tetragonal Mn2Sb in P4/nmm
functional: DFT (PBEsol)
net magnetic moment μ: 0.00 μ_B/atom
expt.: saturation moment per atom = 0.624 μB (Cu2Sb (C38) type, extrapolated to 0 K, magnetization)

Fe₂CoCu intermetallic in Pmmm
functional: DFT (PBEsol)
lattice constant a: 2.484 Å
lattice parameter b: 3.559 Å
c-axis length: 4.958 Å
volumetric mass density: 8.872 g/cm^3
mean nearest-neighbor separation: 2.438 Å

Cs₂HgS₂ (cesium mercury sulfide) in Pbam
functional: HSE06@PBE
theoretical direct band gap: 3.337 eV

MgAl2SnO6 in R32, at 12 GPa
functional: DFT-LDA
hole effective mass (harmonic mean over directions): 0.726 m0

Zn4HgS5 in I-4m2
functional: MACE-MPA-0 (machine-learned potential)
softest optical mode frequency at q = 0 (negative if unstable): 33.34 cm^-1

SnSi5 in P3m1, +1.2% shear strain between [0001] and [11-20]
functional: DFT (PBEsol)
remark: without LO-TO splitting
highest optical phonon frequency at Γ: 481 cm^-1

Ba3Ti2ZrO9 in Amm2
functional: DFT (PBE)
remark: doubtful
hole effective mass (harmonic mean over directions): 1.420 m0

zinc-blende CdS, +4.5% shear, axes [001] and [110]
functional: SevenNet-0 (machine-learned potential)
elastic strain energy: 3.141 meV per atom
shear stress component: 0.919 GPa

ordered Ge₀.₁₂₅Si₀.₈₇₅ in Pmm2
functional: DFT-LDA
remark: doubtful
effective mass of electrons: 0.33 m0

NbMo₂CrN₄ (niobium molybdenum chromium nitride) in P6̄m2
functional: MACE-MPA-0 (machine-learned potential)
bulk elastic modulus: 388 GPa

La₂PdNiGa₄ intermetallic in Amm2
functional: DFT (PBEsol)
longest center-to-vertex distance in the La coordination polyhedron: 3.418 Å

Y₅Co₅Ga intermetallic in Cmcm
functional: DFT (PBE)
volume per atom: 19.2 A^3/atom
expt.: volume = 19.80 Å³/atom (diffraction)

Zn2ScAl3O8 in R-3m
functional: DFT (PBE)
effective mass of electrons: 0.33 m0

gamma-CuTi-type ZrAg
functional: DFT (PBE)
theoretical band-gap energy: 0.00 eV

TiAl intermetallic in P6̄m2, ε_biax = +0.8% in the (112̄0) plane
functional: DFT (PBE)
out-of-plane strain normal to (112̄0): -1.062 %

ordered Mg₀.₂₅Zn₀.₇₅Te in Pmm2
functional: LAK
hole effective mass (harmonic mean over directions): 0.288 m0

Al₃As₂Sb in I4̄m2
functional: AM05
theoretical band-gap energy: 1.15 eV

WCrO₆ (tungsten chromium oxide) in P4/mmm, ε_biax = -3% in the (001) plane
functional: DFT (r2SCAN)
remark: doubtful
out-of-plane strain normal to (001): 0.696 %

HfReS₂Se₂ in P6̄m2
functional: rev-vdW-DF2
volume per atom: 21.1 A^3/atom

CaAl2Ge2 in P-3m1, on the lattice of YAl2Ge2
functional: DFT (r2SCAN)
DOS near E_F (about ±0.2 eV): 0.140 states/eV per atom

SnPbGe₂ (tin lead germanide) in Pmm2, ε_biax = -0.8% in the (100) plane
functional: PET-OMAD-S (machine-learned potential)
elastic strain energy: 0.712 meV per atom
⟨σ_∥⟩ (tension positive): -0.496 GPa

SrVGe₂O₇ in Cmcm
functional: PBE+U
net magnetic moment μ: 0.09 μ_B/atom

NaPdNi₂Sb₂ (sodium palladium nickel antimonide) in Cmmm
functional: DFT (PBE)
volume per atom: 19.2 A^3/atom

GaPO₄ in I4̄
functional: DFT (r2SCAN)
remark: doubtful
hole effective mass (harmonic mean over directions): 4.481 m0